1. BiBrSe (Pnma, orthorhombic), [100] axis strained uniaxially by -0.8%: PBE+D3(BJ) cell length a 8.154 Å, cell parameter along the b axis 4.108 Å, unit cell dimension c 10.46 Å, ρ_calc 6.976 g cm⁻³, average nearest-neighbor distance ⟨dNN⟩ 2.865 Å, shortest Br–X distance (X in the first shell) 3.076 Å; vs observed: BiBrSe (Pnma): a = 8.214, b = 4.108, c = 10.477 Å (powder XRD, on the paper's own axes); unstrained BiBrSe (Pnma): density = 6.94 g/cm³ (298 K, X-ray)
2. Cl5Cs2ISn (I4mm, tetragonal): HSE06@PBE calculated smallest direct gap 2.649 eV
3. cubic CZr, biaxially strained by +2.4% in the (110) plane: PET-MAD-S 1.6 (machine-learned potential) volume per atom 14 Å^3/atom; vs observed: unstrained CZr (Fm-3m): volume = 12.98 Å³/atom (298 K, diffraction)
4. Co2GePt2Si (P-6m2, hexagonal): PBE magnetic moment per atom 0.4 Bohr magnetons per atom
5. Al5CuMoW (P4/mmm, tetragonal), biaxially strained by -1.6% in the (001) plane: revTPSS calculated electronic band gap 0.0 eV
6. HfZrTiSe6 (P3m1): PBE (remark: doubtful: it includes the strain energy of another functional's geometry) enthalpy of formation -0.9 eV per atom
7. CdS5TeZn5 (P3m1, trigonal): MACE-MPA-0 (machine-learned potential) minimum optical phonon frequency ω_min at the Γ point (imaginary modes negative) 22.25 1/cm
8. AgBiO2 (P63/mmc): PBEsol volume per atom 18 Å^3/atom
9. ordered Si0.5Ge0.5 (Pmma, orthorhombic): rSCAN calculated smallest direct gap 0.791 eV
10. FeMnNi3Pd3 (P-4m2, tetragonal): PBEsol calculated electronic band gap 0.0 eV
11. O2Zr (P42/mnm, tetragonal), using the TiO2 cell parameters: HSE06 calculated electronic band gap 5.6 eV; vs observed: unstrained O2Zr (P21/c): band gap = 5.5 eV
12. Al4As2PSb (R3m, rhombohedral): PBEsol (remark: doubtful) mean electronic dielectric constant ε∞ 10.00, directionally averaged long-wavelength refractive index 3.163